Q: What does N12 give for Mn incorporated on the Ag sublattice (MnAg) in chalcopyrite silver indium telluride (1 in 8)?
A: The net spin magnetic moment per cell is 4.073 μB and the largest atomic spin magnetic moment is 3.722 μB.

Task: estimate the r2SCAN result for Ti incorporated on the Rh sublattice (TiRh) in B2 rhodium aluminide (1 in 16).
Answer: substitutional energy 2.28 eV

Q: What does DD-r2SCANH give for Sr3Ti2SnO9 in P-3m1, no. 164?
A: The theoretical largest gap near EF is 4.875 eV and the theoretical highest occupied to lowest unoccupied eigenvalue gap is 4.875 eV.

Q: What does HSE06+D3(BJ) give for neutral interstitial F (F_i) in CdSn3Zn2O6 in Cm, no. 8 (24-atom cell)?
A: The theoretical largest gap near EF is 2.133 eV and the theoretical highest occupied to lowest unoccupied eigenvalue gap is 0.000 eV.

Q: What does DD-r2SCANH give for Ba2ZrSnO6 in I4/mmm, no. 139?
A: The theoretical largest gap near EF is 6.943 eV and the theoretical highest occupied to lowest unoccupied eigenvalue gap is 6.943 eV.
Measurements on BaZr0.5Sn0.5O3 (alloy, Pm-3m) find a band gap of 4.2 eV (UV-vis diffuse reflectance at room temperature).

Task: estimate the PBEsol result for LiAg2PSe4 in I-42m, no. 121.
Answer: ΔHf -0.29 eV per atom

Q: What does r2SCAN+rVV10 give for TaNb4Cu4Si4 in I4/m, no. 87?
A: The average DOS within approximately ±0.4 eV of the Fermi level is 0.303 states/eV per atom.

Q: What does HSE06 give for Zn2Al2InMnS8 in C2/m, no. 12?
A: The total magnetic moment per atom is 0.29 Bohr magnetons per atom.

Q: What does PBEsol give for Cd incorporated on the vanadium sublattice (Cd_V) in monoclinic lanthanum vanadate (1 in 4)?
A: The net spin magnetic moment per cell is 3 μB and the largest atomic spin magnetic moment is 0.848 μB.

Q: What does rev-vdW-DF2 give for the (101) surface of NbAu4 in I4/mmm (8.6 Å film)?
A: The work function φ is 5.12 eV.

Task: estimate the r2SCAN result for Y5BSe4 in I4/m, no. 87.
Answer: average DOS within approximately ±0.4 eV of the Fermi level 0.328 states/eV per atom

Task: estimate the PBEsol result for Ga2AlP3 in Cc, no. 9.
Answer: volume per atom 20.2 Å^3/atom